Calculated properties

Crystal & Space group & System & Theory & Remark & Highest zone-center phonon [cm-1] & experiment \\
\hline
ZrTiCo2Cu2In2 & P-4m2 & +1.6% biaxial strain in the (110) plane, other dimensions held & PBEsol & without LO-TO splitting & 226 & - \\
gahnite (zinc aluminate) & - & -2.25% [110] uniaxial strain, lateral dimensions fixed & r2SCAN & without LO-TO splitting & 803 & unstrained ZnAl2O4 (Fd-3m): highest zone-centre phonon = 758 cm⁻¹ (single crystal, Raman) \\